Computed values

Task: estimate the DFT-LDA result for CoZnO2 (space group P3m1) (remark: not the ground state).
Answer: unit-cell parameter a 3.141 Å, c 5.141 Å, crystallographic density D_x 5.909 g/cm3, mean nearest-neighbor separation 1.912 Å, shortest Co–neighbor distance in the first coordination shell 1.898 Å and longest Co bond length in the first coordination shell 1.954 Å

Q: What does DFT (PBE) give for LaAgOS (space group P3m1) (+0.8% biaxial strain in the (0001) plane)?
A: The unit-cell parameter a is 4.230 Å, the c is 5.848 Å, the crystallographic density D_x is 5.402 g/cm3, the mean nearest-neighbor separation is 2.442 Å, the shortest O–neighbor distance in the first coordination shell is 2.442 Å and the longest O bond length in the first coordination shell is 2.442 Å.
When unstrained LaAgOS (P4/nmm) is measured, the density is 6.3 g/cm³ (directly measured, not from X-ray cell, measured density).

Q: What does DFT (PBE) give for NiAs-type MoN (-4.5% uniaxial strain along [1-100])?
A: The unit-cell parameter a is 2.773 Å, the c is 5.739 Å, the crystallographic density D_x is 9.287 g/cm3, the mean nearest-neighbor separation is 2.159 Å, the shortest Mo–neighbor distance in the first coordination shell is 2.159 Å and the longest Mo bond length in the first coordination shell is 2.173 Å.
In experiments on unstrained MoN (hexagonal), the density is 9.2 g/cm³ (298 K).

Task: estimate the DFT-LDA result for La2S3 (space group Pnma) (+1.5% biaxial strain in the (001) plane).
Answer: unit-cell parameter a 7.538 Å, b-axis lattice constant 4.154 Å, c 15.31 Å, crystallographic density D_x 5.182 g/cm3, mean nearest-neighbor separation 2.860 Å and shortest La–neighbor distance in the first coordination shell 2.847 Å
Measurements on La2S3 (Pnma) find a = 7.66, b = 4.22, c = 15.95 Å (diffraction, on the paper's own axes). Measurements on unstrained La2S3 (α, Pnma) find a density of 4.9 g/cm³ (pycnometry).

Q: What does DFT (PBE) give for ordered Hf0.5Zr0.5O2 (space group P-4m2) (at 6 GPa)?
A: The unit-cell parameter a is 3.576 Å, the c is 5.168 Å, the crystallographic density D_x is 8.383 g/cm3, the mean nearest-neighbor separation is 2.070 Å, the shortest O–neighbor distance in the first coordination shell is 2.065 Å and the longest O bond length in the first coordination shell is 2.075 Å.

Task: estimate the rVV10 result for BP (space group P63/mmc).
Answer: unit-cell parameter a 3.223 Å, c 7.373 Å, crystallographic density D_x 2.092 g/cm3 and mean nearest-neighbor separation 1.861 Å
Experiment gives BP (sphalerite, F-43m) a density of 2.97 g/cm³ (theoretical (X-ray) density).

Q: What does PBE+D3(BJ) give for ZrWMo2S8 (space group Pmm2) (+2% uniaxial strain along [100])?
A: The unit-cell parameter a is 3.293 Å, the b-axis lattice constant is 11.96 Å, the c is 5.604 Å, the crystallographic density D_x is 5.443 g/cm3, the mean nearest-neighbor separation is 2.426 Å and the shortest S–neighbor distance in the first coordination shell is 2.411 Å.

Q: What does r2SCAN meta-GGA give for B2 LuAu (space group Pm-3m)?
A: The unit-cell parameter a is 3.508 Å, the crystallographic density D_x is 14.30 g/cm3, the mean nearest-neighbor separation is 3.038 Å, the shortest Au–neighbor distance in the first coordination shell is 3.038 Å and the longest Au bond length in the first coordination shell is 3.038 Å.
When it is measured, a = 3.495 Å (CsCl type, 298 K).

Q: What does DFT (PBE) give for Er3Co6Si2 (space group Im-3m)?
A: The unit-cell parameter a is 8.671 Å.

Q: What does r2SCAN meta-GGA give for ordered Hf0.75Ti0.25N (space group Pm-3m) (+1.5% uniaxial strain along [111])?
A: The unit-cell parameter a is 4.469 Å, the crystallographic density D_x is 11.90 g/cm3, the mean nearest-neighbor separation is 2.235 Å, the shortest Ti–neighbor distance in the first coordination shell is 2.235 Å, the longest Ti bond length in the first coordination shell is 2.235 Å and the average transverse strain is -0.433 %.

Q: What does DFT (PBEsol) give for Sn4GeSeTe4 (space group R3m) (+1.2% biaxial strain in the (0001) plane)?
A: The unit-cell parameter a is 4.390 Å, the c is 52.96 Å, the crystallographic density D_x is 6.408 g/cm3, the mean nearest-neighbor separation is 3.008 Å, the shortest Ge–neighbor distance in the first coordination shell is 2.935 Å and the longest Ge bond length in the first coordination shell is 2.983 Å.

Q: What does rev-vdW-DF2 give for W3MoTe8 (space group P-6m2) (-3% biaxial strain in the (0001) plane)?
A: The unit-cell parameter a is 3.429 Å, the c is 28.64 Å, the crystallographic density D_x is 9.499 g/cm3, the mean nearest-neighbor separation is 2.719 Å, the shortest Te–neighbor distance in the first coordination shell is 2.714 Å and the longest Te bond length in the first coordination shell is 2.721 Å.

Q: What does r2SCAN meta-GGA give for NaPb (space group P4/mmm)?
A: The unit-cell parameter a is 3.335 Å, the c is 4.982 Å, the crystallographic density D_x is 6.897 g/cm3, the mean nearest-neighbor separation is 3.335 Å and the minimum pair distance r_min around Pb sites is 3.335 Å.

Task: estimate the DFT (PBE) result for RbKAu6S4 (space group Cm) (-0.75% uniaxial strain along [001]).
Answer: unit-cell parameter a 20.37 Å, b-axis lattice constant 4.453 Å, c 8.447 Å, crystallographic density D_x 6.841 g/cm3, mean nearest-neighbor separation 2.497 Å and shortest K–neighbor distance in the first coordination shell 3.277 Å

Q: What does DFT-LDA give for Nb2W2Mo (space group C2/m) (-3% biaxial strain in the (001) plane)?
A: The unit-cell parameter a is 12.67 Å, the b-axis lattice constant is 4.353 Å, the c is 2.858 Å, the crystallographic density D_x is 13.81 g/cm3, the mean nearest-neighbor separation is 2.637 Å and the shortest Mo–neighbor distance in the first coordination shell is 2.651 Å.

Task: estimate the r2SCAN meta-GGA result for ordered Sn0.125Si0.875 (space group P3m1) (-1% biaxial strain in the (0001) plane).
Answer: unit-cell parameter a 3.891 Å, c 13.04 Å, crystallographic density D_x 3.064 g/cm3, mean nearest-neighbor separation 2.377 Å, shortest Si–neighbor distance in the first coordination shell 2.349 Å and longest Si bond length in the first coordination shell 2.584 Å